r²SCAN gives arsenic at the selenium position (As_Se) in Ga2SSeTe (space group #9) (1 out of 6) a cell length a of 11.81 Å, a b-axis length of 6.885 Å, a length of lattice vector c of 7.701 Å, a mean dopant–neighbour distance over the 3 closest atoms of 2.438 Å and a lattice volume change on a per-atom basis of -0.663 %.

GGA-PBEsol predicts that the (1 0 0) face of Pd4Cu3Sn2 (space group #12) (8.0 Å thick film) (remark: doubtful) has a DOS within ~0.2 eV of E_F of 0.361 states/eV per atom.

HSE predicts that the (001) surface of Ti5Ru6Sb (space group Immm) (13.0 Å film) has a DOS within ~0.2 eV of E_F of 0.432 states/eV per atom.

r²SCAN predicts that nickel at the platinum position (Ni_Pt) in PtZn7 (space group #225) (1 out of 4) has a cell length a of 7.613 Å, a mean dopant–neighbour distance over the 12 closest atoms of 2.641 Å and a lattice volume change on a per-atom basis of -1.403 %.

GGA-PBEsol gives the (0 0 1) face of CaMgGe (space group #129) (14.6 Å thick film) an EA of 2.09 eV.

HSEsol predicts that the (10-10) surface of Y3NiCu2Al3 (space group P-62m) (18.0 Å film) has a calculated VBM–CBM gap of 0.00 eV.

HISS+SOC predicts that a (100) thin film of BaPdSn3 (roughly 10 Å in thickness, outermost Pd sites occupied by Pt) (remark: doubtful) has a DOS within ~0.2 eV of E_F of 0.353 states/eV per atom.

GGA-PBEsol gives TiMoC (space group #109) a ΔH_f of -0.45 eV atom⁻¹.

PBEsol+D3(BJ) gives lithium arsenide (Li3As) (space group #194) a volume of 15.0 Å³ per atom. In experiments on Li3As (P63/mmc), the volume is 16.27 Å³/atom (diffraction).

HSE predicts that the (100) surface of Ta4Rh5 (space group I4/mmm) (8.4 Å film) has a DOS within ~0.2 eV of E_F of 0.630 states/eV per atom.

vdW-DF-cx gives Pd3Ge4 (space group #166) a DOS within ~0.4 eV of E_F of 0.384 states/eV per atom.

LDA gives the (1 1 0) face of Pb2Sn2SSe3 (space group #99) (9.0 Å thick film) (remark: doubtful: it includes the strain energy of another functional's geometry) a specific surface energy of 0.41 J m-2.

r²SCAN gives a neutral strontium monovacancy (V_Sr) (next to 12 Rh and 6 Zn) in Sr2Rh5Zn5 (space group #47) (cell size N_atoms = 24) an average outward breathing displacement of the defect's nearest neighbours of -0.088 Å and a greatest distance moved by any host atom of 0.580 Å.

LDA predicts that UFeAs2 (space group #129) has a DOS within ~0.2 eV of E_F of 1.520 states/eV per atom and a highest spin magnetic moment among all atomic sites of 0.000 Bohr magnetons.

HSE predicts that the (1 0 0) face of Y3Pd2 (space group #127) (15.4 Å thick film) has an electron work function of 3.26 eV.

SG4 predicts that the (11-20) face of Li2SrSe2 (space group #164) (6.4 Å thick film) has an IP of 4.59 eV.